Simulation summary

1. F₆HgK₂Ni in No. 225: DFT-r2SCAN net magnetic moment μ 0.00 μB per atom
2. MnS₂Zn in No. 156: r2SCAN+rVV10 mass density 3.78 g/cc, signed distance to the hull of all other phases (positive above) 18 meV/atom, crystal binding energy relative to isolated atoms 3.85 eV atom⁻¹
3. CaLu4Si3 in P-6c2: DFT-r2SCAN mass density 7.41 g/cc, signed distance to the hull of all other phases (positive above) 32 meV/atom, crystal binding energy relative to isolated atoms 4.87 eV atom⁻¹, total density of states (TDOS) at EF 0.18 per eV per atom
4. KMnSb₂Zn in No. 119: DFT-r2SCAN enthalpy of formation -0.38 eV atom⁻¹
5. Bi₃Br₇S in No. 156: DFT-HSE06 computed min. direct gap 3.15 eV
6. Hf₄S₈Sn₃Te₃ in No. 143: r2SCAN+rVV10 V/N 28.8 Å^3/atom
7. Ce2B7C in Pmc21: DFT-PBE incompressibility 194 GPa
8. Ge₇InZr₄ in No. 119: DFT-r2SCAN enthalpy of formation -0.59 eV atom⁻¹
9. H₈N₂Se₄ in No. 5: r2SCAN+rVV10 enthalpy of formation -0.28 eV atom⁻¹
10. copper(I) orthovanadate in No. 121: DFT-HSE06 V/N 11.9 Å^3/atom
11. LaAuO2 in Pmmn: DFT-HSE06 computed min. direct gap 2.84 eV
12. TiVI6 in Fdd2: r2SCAN+rVV10 V/N 34.9 Å^3/atom
13. chromic sulfide in No. 182: DFT-r2SCAN V/N 16.6 Å^3/atom
14. In₂MgP₄Si in No. 121: DFT-HSE06 computed min. direct gap 2.44 eV
15. KAg2As in I41/amd: DFT-r2SCAN net magnetic moment μ 0.00 μB per atom
16. Cl₂Mn₃ in No. 164: DFT-r2SCAN V/N 20.3 Å^3/atom
17. F₄RbSc in No. 11: r2SCAN+rVV10 V/N 17.2 Å^3/atom
18. B₃H₁₁K₂ in No. 8: DFT-PBE mass density 1.05 g/cc, signed distance to the hull of all other phases (positive above) 29 meV/atom, crystal binding energy relative to isolated atoms 3.14 eV atom⁻¹
19. Fe₂NiS₂ in No. 5: r2SCAN+rVV10 enthalpy of formation -0.29 eV atom⁻¹
20. Fe₂La₃Mn₃O₁₂ in No. 1: DFT-r2SCAN mass density 6.38 g/cc, signed distance to the hull of all other phases (positive above) 51 meV/atom, crystal binding energy relative to isolated atoms 5.87 eV atom⁻¹
21. sodium lanthanum disulfide in No. 164: r2SCAN+rVV10 V/N 25.4 Å^3/atom
22. Mn₆O₉Y₂ in No. 162: r2SCAN+U enthalpy of formation -2.46 eV atom⁻¹
23. AsS₂Sb₂ in No. 12: DFT-PBE V/N 25.7 Å^3/atom [experiment: volume = 24.04 Å³/atom (diffraction)]
24. LaMnO₆Sb in No. 149: r2SCAN+U enthalpy of formation -2.44 eV atom⁻¹